We ran GGA-PBEsol on monoclinic Al<sub>2</sub>BN<sub>4</sub>Sc (Cm, No. 8) (at 6 GPa) and found that its average volume per atom is 8.9 Å3/atom.
When Tl8C4Te2SeS (R3m) (-2% biaxial strain parallel to (11-20)) is calculated with PBE+D4 (remark: doubtful: it includes the strain energy of another functional's geometry), the strain energy is 11.18 meV/atom.
We ran LDA on antiperovskite Sc3BIn (Pm-3m) and found that its calculated band gap is 0.00 eV.
When orthorhombic MoTa<sub>2</sub>W<sub>2</sub> (Fmm2, No. 42) (-0.8% uniaxial strain along [001]) is calculated with GGA-PBEsol, the longest Ta–neighbour distance in the first coordination sphere is 3.287 Å and the mean transverse normal strain is 0.264 %.
When ZnTe (P3m1) is calculated with SevenNet-l3i5 (machine-learned potential), the average volume per atom is 29.6 Å3/atom. Experiment gives ZnTe (F-43m) a volume of 28.08 Å³/atom (diffraction).
We ran CHGNet 0.3.0 (machine-learned potential) on monoclinic AlCu<sub>3</sub>In<sub>2</sub>O<sub>6</sub> (C2/m, No. 12) and found that its average volume per atom is 12.8 Å3/atom.
We ran HSE on tetragonal GeO<sub>3</sub>Ti (P4mm, No. 99) and found that its calculated direct gap E<sub>g</sub>,dir is 4.071 eV.
We ran PET-OMat-S (machine-learned potential) on monoclinic Cl<sub>6</sub>K<sub>2</sub>Sn and found that its average volume per atom is 31.3 Å3/atom. When Cl6K2Sn (P4/mnc) is measured, the volume is 27.61 Å³/atom (diffraction).